Computed values

compound, space group, case, expt., method, result
ordered AlTe₀.₅Se₀.₅, P-3m1, -, -, evGW0@r2SCAN, calculated direct band gap 2.727 eV
In4Al3Sb4As3, Imm2, -, -, HSE12, calculated direct band gap 1.079 eV
BiGeSbTe₄, -, "atomically thin sheet, +1.2% equibiaxial in-plane strain", -, HSE06, calculated direct band gap 0.731 eV; strain energy 1.981 meV atom⁻¹; mean in-plane stress (σ_xx + σ_yy)/2 (negative in compression) 1.264 N/m
O₆Pb₂SnZr, P4/mmm, -, -, GW (G0W0@HSE06), calculated direct band gap 3.587 eV; median optical transition energy 7.287 eV
Ga₂LiPSe₂, I-4m2, -, -, r²SCAN, calculated direct band gap 1.821 eV
CaSe, R-3m, -, CaSe (Fm-3m): smallest direct gap 4.9 eV, HSE06+D3, calculated direct band gap 3.407 eV
Cd₃S₂Te₂Zn, R3m, -1% biaxial strain parallel to (0001), -, HISS+SOC, calculated direct band gap 0.912 eV
O₆SrTa₂, P4/mmm, +2% biaxial strain parallel to (001), "unstrained O6SrTa2 (orthorhombic, Pnma): band gap 4.4 eV", MN12-L, calculated direct band gap 3.503 eV
HgGe2O5, P-1, -, -, GW (G0W0@HSE06), calculated direct band gap 3.577 eV
AgMo₂O₈Y, P-3m1, -, -, DD-r2SCANH, calculated direct band gap 6.587 eV
C8H8N4O2, P21/c, at 0.5 GPa, -, r2SCAN+D3(BJ), calculated direct band gap 4.647 eV
Br₆K₂Pb, I4/m, -, -, HSE06, calculated direct band gap 1.799 eV; median optical transition energy 7.760 eV